Simulation summary

Q: What does r2SCAN give for CoNiP in F4̄3m?
A: The formation enthalpy is -0.51 eV/atom.

When Ga2O3 (C2/m) is measured, the volume is 10.44 Å³/atom (273 K, diffraction).
Q: What does r2SCAN+rVV10 give for monoclinic gallium oxide?
A: The volume is 10.4 Å³ per atom.